Calculated properties

crystal  space group  case  method  remark  average volume per atom [Å³/atom]  observed
cesium hexafluoroniobate  R-3  uniaxially strained by -1% along [0001]  MACE-MPA-0 (machine-learned potential)  doubtful  21.0  unstrained CsNbF6 (R-3): volume = 18.22 Å³/atom (diffraction)
NaScSn2O6  I-42m  -  DFT (PBE)  -  12.5  -
V  Im-3m  -  MACE-MPA-0 (machine-learned potential)  -  13.2  volume = 13.86 Å³/atom (diffraction)
cubic potassium hexaiodoplatinate  -  -  PET-OMat-S (machine-learned potential)  -  41.2  K2PtI6 (P4/mnc): volume = 37.90 Å³/atom (diffraction)
Pt5SnSi  P4/mmm  -  MACE-MPA-0 (machine-learned potential)  -  16.3  -
Cs2MgH2F2  I4/mmm  uniaxially strained by -3% along [001]  DFT-LDA  -  17.3  -
silicon carbide  R-3m  -  DFT-LDA  -  10.7  SiC (R3m): volume = 10.35 Å³/atom (diffraction)
Pb2SnSe3  Pmmm  under 4.5 GPa  DFT (PBEsol)  -  23.2  -
Mn6PtNi  P4/mmm  -  DFT-LDA  doubtful  10.7  -
ZnTe  F-43m  at 3 GPa  DFT (PBEsol)  -  26.5  ZnTe (F-43m) at ambient pressure: volume = 28.22 Å³/atom (diffraction)
GeSi2  Cm  -  DFT (PBEsol)  -  21.0  -
RhPtCo3Al10  Pm  -  DFT (PBEsol)  -  15.6  -
Na2PdI6  I4/mmm  -  MACE-MPA-0 (machine-learned potential)  doubtful: it relaxed to a cell whose proportions differ from the given one's by over 8%  36.9  -
Zr2Ni2In  P4/mbm  -  PET-OMat-S (machine-learned potential)  -  17.3  -
bismuth vanadate  P4/nbm  +2% biaxial strain parallel to (001)  DFT (PBEsol)  -  12.7  unstrained BiVO4 (Pbcn): volume = 13.46 Å³/atom (diffraction)
Ge2As2Te5  P-3m1  -2% biaxial strain in the (0001) plane  rev-vdW-DF2  -  27.1  -
Sn2Si4C5Ge  Pm  -1% uniaxial strain along [100]  DFT (PBE)  -  13.8  -
Zr2CN  C2/m  -  AM05  -  12.3  -
pyrochlore-type lanthanum zirconate  -  uniaxially strained by +1% along [111]  DFT (PBEsol)  -  14.1  unstrained La2Zr2O7 (Fd-3m): volume = 14.35 Å³/atom (diffraction)
Na2TaNbO6  P4/m  +3% biaxial strain in the (001) plane  PET-OMAD-S (machine-learned potential)  -  12.5  -
SrCu2O3  Cmmm  -  DFT (PBEsol)  -  13.1  -
Hf2CO  R-3m  -  DFT-LDA  -  11.6  -
AlB2-type HfB2  P6/mmm  -  PET-OMAD-S (machine-learned potential)  -  9.8  volume = 9.90 Å³/atom (diffraction)
iron(II) sulfide  P63/mmc  -  DFT (PBEsol)  -  11.8  volume = 14.47 Å³/atom (diffraction)
Ge11Si  Cm  +0.5% biaxial strain in the (010) plane  PET-OMAD-S (machine-learned potential)  -  22.7  -
delafossite PdCoO2  -  -  DFT (PBEsol)  -  10.1  -
Al3NPAs  P3m1  -  DFT (PBEsol)  -  17.5  -
Li8TiO6  R-3  -  PET-MAD-S 1.6+D3(BJ) (machine-learned potential)  -  8.0  -
Mg2ZnO3  Pmmm  under 4.5 GPa  DFT (PBEsol)  -  9.2  -
LaAgSb2  P4/nmm  -  DFT-LDA  -  25.0  -
Ta2Nb2CN3  I4/mmm  +1.5% biaxial strain parallel to (001)  r2SCAN meta-GGA  -  11.1  -
Cu2GaAlO4  P-3m1  +2% biaxial strain parallel to (0001)  DFT (PBE)  -  11.2  -